C₂GeSi₇ (space group R3m, #160), biaxial ε_∥ = -1.5%, (11-20) plane by DFT-HSE06 => DOS near E_F (about ±0.2 eV) 0.026 states/eV per atom
CuO₃V (space group Im-3, #204), biaxial ε_∥ = -2%, (001) plane by DFT-r2SCAN => DOS near E_F (about ±0.4 eV) 0.469 states/eV per atom, average of the two in-plane principal stresses (tension taken as positive) -10.50 GPa
rhombohedral Ba₂BiO₆Sb, biaxial ε_∥ = +0.5%, (0001) plane by vdW-DF2 => calculated lowest direct bandgap 2.254 eV
C₂SnTa₄Zn (space group P-6m2, #187) by DFT-r2SCAN => DOS near E_F (about ±0.2 eV) 0.514 states/eV per atom
Co₄IrTi (space group F-43m, #216) by DFT-PBEsol => net magnetic moment μ 0.98 μ_B/atom
Ni₅PtSi₃ (space group Amm2, #38) by r²SCAN+rVV10 => ΔE_f -0.53 eV atom⁻¹
GeHfPt (space group P-62m, #189) by SCAN => DOS near E_F (about ±0.2 eV) 0.312 states/eV per atom, ΔE (vs. Pnma phase) 45.75 meV atom⁻¹
wurtz-stannite CdCu₂Se₄Si by DFT-PBEsol => absorption edge at α = 10 μm⁻¹ 2.052 eV, optical reflectance for 589 nm light 33.15 %, n at 589 nm 3.632, extinction coefficient κ (λ = 589 nm) 0.525, n at 193 nm 1.902, extinction coefficient κ (λ = 193 nm) 1.971
FeGe₂Mn (space group P4/mmm, #123) by DFT (LDA) => DOS near E_F (about ±0.2 eV) 0.807 states/eV per atom, mean magnitude of the group velocity on the Fermi surface 2.940 10⁵ m/s, spin polarisation in the vicinity of the Fermi level -28.35 %, highest spin moment of any atom 0.603 Bohr magnetons
Cu₃Fe₂Ge (space group P6₃/mmc, #194) by DFT-r2SCAN => optical reflectance for 589 nm light 61.12 %, n at 589 nm 2.268, n at 193 nm 1.441, extinction coefficient κ (λ = 193 nm) 1.932
BaHfP₂ (space group R-3m, #166) by DFT-PBEsol => ΔE_f -1.16 eV atom⁻¹
AgAlTe₂ (space group Amm2, #38) by DFT-PBEsol => DOS near E_F (about ±0.4 eV) 0.187 states/eV per atom
As₄Be₂PbSn (space group I-4, #82), external pressure of 2 GPa by HSE12s => calculated lowest direct bandgap 0.856 eV
Au₃Cu₇ (space group C2/m, #12), uniaxial strain ε = -1.2% along [100] by EAM (force field) => strain energy 0.822 meV atom⁻¹, axial stress under uniaxial loading (tensile positive) -1.675 GPa
Al (space group Fm-3m) by TPSS => DOS near E_F (about ±0.2 eV) 0.404 states/eV per atom, mean magnitude of the group velocity on the Fermi surface 14.18 10⁵ m/s, ΔE (vs. Pm-3n phase) -82.79 meV atom⁻¹
Tl2S (space group C2/m) by DFT-HSE06 => calculated band gap 0.73 eV; vs measured: Tl2S (R-3): band gap = 1.0 eV (approximate)
AsGa₄P₃ (space group I-42m, #121), in the Ga₄P₃Sb lattice by DFT-PBEsol => absorption edge at α = 10 μm⁻¹ 2.080 eV, optical reflectance for 589 nm light 42.05 %, n at 589 nm 4.628, extinction coefficient κ (λ = 589 nm) 0.520, n at 193 nm 1.072, extinction coefficient κ (λ = 193 nm) 2.653
C₂₈H₁₈N₂O₂ (space group P2₁/c, #14) by rev-vdW-DF2 => calculated lowest direct bandgap 0.490 eV; vs measured: C28H18N2O2 (P21/c): optical gap = 1.7 eV (film, UV-vis absorption edge)
CuAl2-type BMo₂, biaxial ε_∥ = -0.5%, (001) plane by DFT-PBEsol => DOS near E_F (about ±0.2 eV) 0.683 states/eV per atom, strain energy 1.001 meV atom⁻¹, average of the two in-plane principal stresses (tension taken as positive) -2.630 GPa
GaP₃Ta₈ (space group P422, #89) by GAM => ΔE_f -0.71 eV atom⁻¹
Ag₃As₂CsRb₂ (space group R-3m, #166) by BLYP => harmonic mean of the directional hole effective masses 0.810 m_0
AuNi₃ (space group P6₃/mmc, #194) by DFT-HSE06 => DOS near E_F (about ±0.2 eV) 0.225 states/eV per atom, spin polarisation in the vicinity of the Fermi level 7.00 %, highest spin moment of any atom 1.001 Bohr magnetons
Co₄PtTi (space group F-43m, #216) by rev-vdW-DF2 => DOS near E_F (about ±0.2 eV) 1.545 states/eV per atom, spin polarisation in the vicinity of the Fermi level -71.60 %, highest spin moment of any atom 1.429 Bohr magnetons
Tl3NbP2Cl2 (space group Fmm2) by r²SCAN+rVV10 => mean atomic volume 29.1 Å^3/atom